ordered Hf<sub>0.5</sub>Ti<sub>0.5</sub>S<sub>2</sub> in P-4m2 by vdW-DF -> E<sub>form</sub> -1.4 eV per atom
BrCo<sub>2</sub>P in P-6m2, -0.5% (0001) biaxial strain by DFT-PBEsol -> average electron speed at the Fermi level 2.117 10⁵ m/s, strain energy E<sub>s</sub> 0.523 meV per atom, mean biaxial stress (tension positive) -1.304 GPa
NaPZn in P4/nmm, +1.5% [001] uniaxial strain by HSE06@PBE -> calculated lowest direct bandgap 1.783 eV
Ni6MoSi6 in P6/mmm by GFN1-xTB (tight binding) -> lowest ω<sub>opt</sub>(Γ) (< 0 if imaginary) -102.0 1/cm
RhSi in P2<sub>1</sub>/c, -2.25% (001) biaxial strain by SCAN -> electronic DOS in a window of about ±0.2 eV centered on the Fermi energy 0.095 states/eV per atom
MgPbSeTe in R3m by PET-OMat-S (machine-learned potential) (remark: without LO-TO splitting) -> highest-frequency Γ mode without LO–TO splitting 204 1/cm
GaNaS<sub>2</sub> in I4/mcm by PET-OMat-S (machine-learned potential) -> mean atomic volume 21 Å³/atom
Na<sub>4</sub>O<sub>4</sub>Sn in P-1 by HSE06@PBE -> calculated energy band gap 3.8 eV
HfSi in Cmmm by DFT-PBE (remark: without LO-TO splitting) -> highest-frequency Γ mode without LO–TO splitting 311 1/cm
elpasolite Rb2KInF6, ε_biax = +3.6% in the (001) plane by DFT-PBE (remark: doubtful) -> orientationally averaged effective hole mass (harmonic average) 2.411 m_0
2H graphite (C) by DFT (LDA) -> mean atomic volume 9 Å³/atom; vs measured: volume 8.82 Å³/atom (diffraction)
B2 AuZn, +1% (001) biaxial strain by DFT-PBE -> calculated energy band gap 0.0 eV; vs measured: unstrained AuZn (CsCl type, Pm-3m): band gap 0 eV (a metal, no gap)
ZrTaSe4, sheet, +1.6% biaxial strain in its plane by DFT-PBE -> average nearest-neighbor distance ⟨d<sub>NN</sub>⟩ 2.642 Å, out-of-plane distance between the outermost atoms 3.234 Å, smallest first-neighbour distance of tantalum 2.624 Å, longest Ta bond length in the first coordination shell 2.639 Å
CNNbZr in P4/mmm by PET-OMAD-S (machine-learned potential) -> Voigt–Reuss–Hill shear modulus 147.7 GPa, modulus of elasticity (Hill average) 372.1 GPa, C11 472.5 GPa, C12 218.4 GPa, C13 108.4 GPa, C33 513.9 GPa
Mg<sub>3</sub>SeTe<sub>2</sub> in Imm2 by DFT-PBE -> m<sub>e</sub>* 0.18 m_0
Ca<sub>3</sub>F<sub>8</sub>Mg in Cmmm, -3% (010) biaxial strain by DFT (LDA) -> calculated energy band gap 6.3 eV
Ba3Zr2Te7 in I4/mmm by DFT-PBE -> mean atomic volume 38 Å³/atom
C<sub>6</sub>HfSi<sub>5</sub> in P3m1 by HSE06@PBE -> calculated lowest direct bandgap 2.150 eV
C<sub>2</sub>SiTa<sub>3</sub> in P6<sub>3</sub>/mmc, -1% (0001) biaxial strain by DFT (r2SCAN) -> electronic DOS in a window of about ±0.4 eV centered on the Fermi energy 0.426 states/eV per atom, strain energy E<sub>s</sub> 2.181 meV per atom, mean biaxial stress (tension positive) -3.233 GPa
Ge<sub>2</sub>NiPd in P2<sub>1</sub>/c by DFT-PBE -> cell parameter a 7.054 Å, cell parameter along the b axis 5.605 Å, lattice parameter c 7.054 Å, crystal density 8.442 g cm⁻³, average nearest-neighbor distance ⟨d<sub>NN</sub>⟩ 2.433 Å, angle β between the conventional lattice vectors a and c 118.9 degrees
TaTiN2 in Imm2, on the lattice of TaVN2 by DFT (r2SCAN) -> electronic DOS in a window of about ±0.2 eV centered on the Fermi energy 0.619 states/eV per atom, average electron speed at the Fermi level 2.706 10⁵ m/s
Hg<sub>2</sub>Te<sub>3</sub>Zn in Imm2, +2% [010] uniaxial strain by CHGNet 0.3.0 (machine-learned potential) (remark: doubtful: it relaxed to a cell whose proportions differ from the given one's by over 8%) -> mean atomic volume 34 Å³/atom
CoNiSi<sub>3</sub>Ti in R3m by DFT-PBE -> cell parameter a 3.841 Å, lattice parameter c 19.53 Å, crystal density 4.987 g cm⁻³, average nearest-neighbor distance ⟨d<sub>NN</sub>⟩ 2.341 Å, smallest first-neighbour distance of nickel 2.377 Å, longest Ni bond length in the first coordination shell 2.533 Å
BiIn<sub>5</sub>Sb<sub>4</sub> in Imm2, +0.75% (001) biaxial strain by PET-OMat-S (machine-learned potential) -> strain energy E<sub>s</sub> 0.452 meV per atom, mean biaxial stress (tension positive) 0.267 GPa